monoclinic Ga2AlP3 (Cm) by HSE12s -> calculated maximum bandgap in the neighbourhood of the Fermi energy 2.233 eV, calculated energy separation between the highest filled and lowest empty states 2.233 eV
tetragonal Zr3GeO8 (I-42m), substitutional La impurity at the Zr site (4-fold site), site fraction 1/6 by WC -> calculated maximum bandgap in the neighbourhood of the Fermi energy 3.885 eV, calculated energy separation between the highest filled and lowest empty states 0.000 eV
monoclinic MgO8Cl2 (P21/c), substitutional S impurity at the Cl site, site fraction 1/8 by DFT (LDA) -> calculated maximum bandgap in the neighbourhood of the Fermi energy 5.295 eV, calculated energy separation between the highest filled and lowest empty states 0.214 eV
monoclinic Co3Se4O10Cl2 (C2/m), substitutional Cr impurity at the Co site (site 2 of 2), site fraction 1/6 by DFT-PBEsol (remark: doubtful: the cell isn't fully relaxed) -> calculated maximum bandgap in the neighbourhood of the Fermi energy 0.304 eV, calculated energy separation between the highest filled and lowest empty states 0.000 eV
rhombohedral CdZn6Se7 (R3m), neutral O interstitial, 42-atom host supercell by MS1 -> calculated maximum bandgap in the neighbourhood of the Fermi energy 1.303 eV, calculated energy separation between the highest filled and lowest empty states 1.303 eV
tetragonal Sc2InAlN4 (P4/mmm), neutral Sc antisite on the Al site, 32-atom host supercell by HISS -> calculated maximum bandgap in the neighbourhood of the Fermi energy 2.462 eV, calculated energy separation between the highest filled and lowest empty states 2.462 eV
trigonal Sn3PtS3Se5 (P3m1), substitutional Zr impurity at the Pt site, site fraction 1/4 by DD-PBE0 -> calculated maximum bandgap in the neighbourhood of the Fermi energy 1.090 eV, calculated energy separation between the highest filled and lowest empty states 1.090 eV
trigonal InGa3N4 (P3m1), neutral N vacancy defect (site 8 of 8), 48-atom host supercell by vdW-DF-C09 -> calculated maximum bandgap in the neighbourhood of the Fermi energy 0.743 eV, calculated energy separation between the highest filled and lowest empty states 0.000 eV [lab value: InGa3N4 (alloy, P63mc): band gap 2.55 eV (film, 105 nm, 295 K, optical transmission)]
monoclinic MgCdZnSe3 (Cm), neutral Se vacancy defect (next to 1 Cd, 1 Mg and 2 Zn), 36-atom host supercell by DFT-PBEsol -> calculated maximum bandgap in the neighbourhood of the Fermi energy 1.601 eV, calculated energy separation between the highest filled and lowest empty states 1.601 eV
rhombohedral CsRb2YI6 (R3) by HISS -> calculated maximum bandgap in the neighbourhood of the Fermi energy 5.160 eV, calculated energy separation between the highest filled and lowest empty states 5.160 eV
InGa5P3As3 (Pmm2), neutral O interstitial, 24-atom cell by DD-r2SCANH -> calculated maximum bandgap in the neighbourhood of the Fermi energy 1.771 eV, calculated energy separation between the highest filled and lowest empty states 1.771 eV
cubic HInO2 (P213), substitutional Tl impurity at the In site, site fraction 1/8 by HISS -> calculated maximum bandgap in the neighbourhood of the Fermi energy 4.053 eV, calculated energy separation between the highest filled and lowest empty states 4.053 eV [lab value: HInO2 (Pmn21): optical gap 3.7 eV (at an unstated temperature, by diffuse reflectance, on a powder)]
CrSeI (P21/m), Sb substituting for Se, 1 in 8 by DFT-HSE06 (remark: doubtful) -> calculated maximum bandgap in the neighbourhood of the Fermi energy 0.527 eV, calculated energy separation between the highest filled and lowest empty states 0.488 eV, total spin moment ms of the cell 23 Bohr magnetons, maximum spin magnetic moment on a single atom 3.308 Bohr magnetons
rhombohedral Ga3Al4P7 (R3) by GLLB-SC -> calculated maximum bandgap in the neighbourhood of the Fermi energy 2.750 eV, calculated energy separation between the highest filled and lowest empty states 2.750 eV
orthorhombic calcium fluoride by DD-r2SCANH -> calculated maximum bandgap in the neighbourhood of the Fermi energy 13.11 eV, calculated energy separation between the highest filled and lowest empty states 13.11 eV [lab value: CaF2 (Fm-3m): band gap 12.0 eV (approximate value)]
KTe3O6F (R-3), neutral F vacancy, 44-atom cell by DD-r2SCANH -> calculated maximum bandgap in the neighbourhood of the Fermi energy 2.799 eV, calculated energy separation between the highest filled and lowest empty states 1.415 eV, total spin moment ms of the cell 1 Bohr magnetons, maximum spin magnetic moment on a single atom 0.035 Bohr magnetons